Computed values

With PW91, we obtain for a sheet of WVSe2Te2 (+1.5% uniaxial strain along the shortest lattice vector) a density of states within about 0.2 eV of the Fermi level of 0.511 states/eV per atom.
Calculations on t-ZrO2 with GW (G₀W₀@PBE) yield a theoretical band gap of 5.54 eV. When it is measured, the band gap is 5.8 eV (tetragonal).
Calculations on ε-Ti2N in P42/mnm with MACE-MPA-0 (machine-learned potential) yield a volume of 12.3 Å³/atom. Measurements on it find a volume of 12.37 Å³/atom (diffraction).
Calculations on VNbSe4 in No. 14 (spin-restricted) with DFT-r2SCAN yield a density of states within about 0.4 eV of the Fermi level of 0.762 states/eV per atom.
With DFT-PBE, we obtain for ordered NiGe0.5Si0.5 in No. 31 (-2% isotropic strain within the (010) plane) a density of states within about 0.2 eV of the Fermi level of 0.309 states/eV per atom, an energy relative to the unstrained cell of 6.704 meV/atom and a mean in-plane stress, positive in tension of -3.690 GPa.
With PET-OMat-S (machine-learned potential), we obtain for Pb3SSeTe in P3m1 an elastic constant C44 of 34.02 GPa, a Poisson's ratio (Hill average) of 0.285, a longitudinal speed of sound in a polycrystal of 3.026 km/s, a transverse speed of sound in a polycrystal of 1.660 km/s and an elastic Debye temperature of 175.9 K.
Calculations on MgZnPI in No. 156 ((0001) in-plane biaxial strain of +1.6%, no out-of-plane cell relaxation) with PET-OMat-S (machine-learned potential) (remark: without LO-TO splitting) yield a highest zone-center phonon frequency of 346 cm-1.
Calculations on a sheet of GeSb2Se4 with vdW-DF-cx (remark: doubtful) yield an ionization energy of 4.84 eV.
With DFT (LDA), we obtain for GeSc2Se2Te2 in No. 119 ((001) in-plane biaxial strain of +1.6%, no out-of-plane cell relaxation) (remark: doubtful: the gap is so narrow that the bands may be crossed or inverted) a theoretical band gap of 0.05 eV.
With DFT-PBE, we obtain for ordered Na0.5Li0.5NbO3 in No. 146 (+0.8% isotropic strain within the (0001) plane) a strain normal to the (0001) plane of -0.384 %.
Calculations on LuTiO3Cl in No. 12 (+0.8% isotropic strain within the (010) plane) with PET-MAD-S 1.6 (machine-learned potential) yield an energy relative to the unstrained cell of 0.867 meV/atom and a mean in-plane stress, positive in tension of 1.187 GPa.
Calculations on defect chalcopyrite CdIn2Te4 in I-4 with DFT-r2SCAN yield a bulk modulus of 25 GPa.